DFT results

PBEsol gives a neutral Si vacancy in TaSiC2 [P63mc] (32-atom cell, from the pure elements) a defect formation energy of 4.32 eV.

PW91 predicts that the neutral point defect V(S) in tungstenite (tungsten(IV) sulfide) [#194] (S-rich case, periodic cell with 24 atoms) (remark: doubtful: it includes the strain energy of another functional's geometry) has a defect formation energy of 2.89 eV.

PBE predicts that TiHfCN [#160] has a density of states within about 0.2 eV of the Fermi level of 0.295 states/eV per atom and a mean Fermi velocity of 6.738 10⁵ m/s.

PET-OMAD-S+D3(BJ) (machine-learned potential) gives In2Al3GaSb2As4 [#5] a longitudinal speed of sound in a polycrystal of 4.370 km/s, a transverse speed of sound in a polycrystal of 2.283 km/s and an elastic Debye temperature of 257.8 K.

PBE+D3(BJ) gives In3Sb2P [#119] an energy of formation of -0.03 eV/atom.

PBE gives As substituting for Si (next to 1 Mo, 5 Si and 4 W) in W3MoSi8 [Cmmm] (1 in 24) a lattice constant a of 4.573 Å, a lattice constant b of 7.886 Å, a lattice constant c of 9.148 Å, a mean distance from the doped site to its 10 nearest neighbours of 2.665 Å and a change in volume per atom of 0.687 %.

r²SCAN predicts that PbMg2S3O12 [#176] has a computed band gap of 4.84 eV.

PBE0 gives NaLiTaNbO6 [#146] a computed band gap of 5.51 eV.

PBE predicts that the neutral point defect H(i) in SnO2 (tin(IV) oxide) [#122] (O-rich case, periodic cell with 24 atoms) has a defect formation energy of -0.05 eV.

PBEsol predicts that the (11-20) surface of Sc2In intermetallic [#194] (film thickness 10.0 Å) has a density of states within about 0.2 eV of the Fermi level of 1.308 states/eV per atom.

PBEsol predicts that the (11-20) surface of cadmium zinc oxide CdZnO2 [#160] (film thickness 8.4 Å) has an electron affinity of 4.97 eV.

RPBE predicts that a 2D sheet of MoSeTe [#164] (1L nanosheet) (remark: doubtful) has an ionization energy of 4.63 eV.

PBE predicts that TlF3 (thallic fluoride) [#167] has a volume of 17.4 Å³/atom. Measurements on TlF3 (Pnma) find a volume of 12.25 Å³/atom (diffraction).

PBE gives Mo substituting for Zr in Zr2CN [R-3m] (1 in 14) a density of states within about 0.4 eV of the Fermi level of 0.247 states/eV per atom.

GFN1-xTB (tight binding) gives the point defect Cl(Se) in NbWS2Se2 [#187] (x_Cl = 12.5%) a density of states within about 0.4 eV of the Fermi level of 0.421 states/eV per atom.

PBEsol predicts that the (0001) surface of niobium telluride Nb3Te4 [#176] (film thickness 3.6 Å) has a density of states within about 0.2 eV of the Fermi level of 0.567 states/eV per atom.